First-principles data

According to DD-RSH-CAM with spin-orbit coupling, barium copper sulfur fluoride (BaCuSF) (P4/nmm, #129) has a theoretical bandgap of 3.82 eV. Experimentally, it has a band gap of 3.2 eV (optical measurement). According to r²SCAN+D4 with independent particles and HSE06's gap, at long wavelengths, (P4S4)(NH3)2 (P1) (gap: HSE06, wavelength: 589, thickness: 500) has a long-wavelength refractive index (IPA) of 2.15 and a Δn(ω→0) in the IPA of 0.074.